DFT results

Within r2SCAN, gamma-trizinc diphosphate (P2$_{1}$/c, #14) is found to have a density of 4.02 g/cm³, an energy above competing phases of -17 meV/atom and a cohesive energy of 4.71 eV/atom. Experiment gives Zn3(PO4)2 (monoclinic) a density of 4 g/cm³ (288 K).

Within RPBE, the (210) surface plane of HfPd$_{4}$Au$_{4}$ (I4/mmm, #139) is found to have a work function of 4.57 eV.

Fe$_{3}$Co$_{2}$Al$_{3}$ (R3m, #160) was studied in r2SCAN, where its formation energy equals -0.25 eV per atom.

Within DD-r2SCANH with spin-orbit coupling, CdTi(BO$_{3}$)$_{2}$ (R-3, #148) is found to have an excess of the least direct gap over the band gap by DD-r2SCANH of 0.12 eV.

Within r2SCAN+rVV10, Bi$_{3}$InS$_{6}$ (P2$_{1}$/m, #11) is found to have a volume of 25.0 Å³ per atom.

Within r2SCAN, the (11-1) surface plane of Sr$_{2}$TmBiO$_{6}$ (P2$_{1}$/c, #14) is found to have a surface energy of 1.19 J/m².

Sr$_{2}$BeO$_{3}$ (Cmce, #64) was studied in r2SCAN, where its volume equals 13.2 Å³ per atom.

Within r2SCAN+rVV10, (NO$_{2}$)$_{8}$Ir(AsF$_{6}$)$_{7}$F$_{6}$ (P-1, #2) is found to have a shear modulus of 12 GPa and a Young's modulus of 31 GPa.

Dy2CdS4 (Fd-3m) was studied in r2SCAN+rVV10 (remark: 4f moments left out), where its net magnetic moment equals 0.00 μB per atom.

Within the study of doping limits (r2SCAN, against HSE06's band edges), HfSnS$_{3}$ (Pnma, #62) is found to have a n-type doping limit below the conduction-band bottom of 0.07 eV.

Within the study of a defect (r2SCAN+rVV10, along one configuration coordinate), As on Se's site in orthorhombic Bi2Se3 (Pnma) is found to have a defect's Huang-Rhys factor of 39.0 and a room-temperature width of the acceptor's emission band of 0.36 eV.

SrSn$_{3}$Se$_{4}$ (R-3m, #166) was studied in r2SCAN, where its density equals 5.54 g/cm³, its energy above competing phases equals 67 meV/atom and its cohesive energy equals 3.58 eV/atom.

Within r2SCAN, Fe$_{13}$Si$_{2}$ (P-1, #2) is found to have a largest atomic moment of 2.75 μB, a magnetisation of 2.19 T, a size of the spin polarisation at Fermi level of 30 % and a lead of parallel spins over the best other order of 55 meV per magnetic atom.

The (001) surface plane of Hf$_{4}$BN$_{2}$ (C2/m, #12) was studied in RPBE, where its adsorption energy of N by RPBE equals -2.49 eV.

Within r2SCAN, hafnium germanate (HfGeO$_{4}$) (I4$_{1}$/amd, #141) is found to have a hole self-trapping energy of 0.546 eV and a depth of the self-trapped hole's level of 1.69 eV.

The (010) surface plane of calcium thiosilicate (Ca$_{2}$SiS$_{4}$) (Pnma, #62) was studied in r2SCAN, where its surface energy equals 0.66 J/m².

Within r2SCAN+rVV10, Ag$_{5}$Ga (P-62m, #189) is found to have a volume of 16.7 Å³ per atom.

Ag4Bi2O5 (Pnna) was studied in G0W0 with spin-orbit coupling, where its calculated band gap equals 2.70 eV.

The (0001) surface plane of Ba$_{7}$Ru$_{4}$O$_{15}$Br$_{2}$ (R-3m, #166) was studied in r2SCAN, where its work function equals 3.87 eV.

BaGa$_{2}$Si$_{2}$O$_{8}$ (C2/c, #15) was studied in r2SCAN, where its density equals 3.99 g/cm³, its energy above competing phases equals 10 meV/atom and its cohesive energy equals 5.84 eV/atom.

Cu3TaTe2Se2 (Cmm2) was studied in HSE06+D3, where its net magnetic moment equals 0.00 μB per atom.

Within r2SCAN, Mg$_{6}$Bi$_{2}$PN (Fm-3m, #225) is found to have a formation energy of -0.57 eV per atom.

Within HSE06, T1-phase sodium metaniobate is found to have a calculated least direct gap of 3.15 eV. When NaNbO3 (Pbcm) is measured, the smallest direct gap is 4.45 eV (295 K, spectroscopic ellipsometry).

thorium(IV) silicate (ThSiO$_{4}$) (P2$_{1}$/c, #14) was studied in r2SCAN, where its density equals 7.21 g/cm³, its energy above competing phases equals 13 meV/atom and its cohesive energy equals 7.28 eV/atom. Experimentally, ThSiO4 (P21/c) has a density of 7.1 g/cm³ (huttonite (monazite group), natural mineral).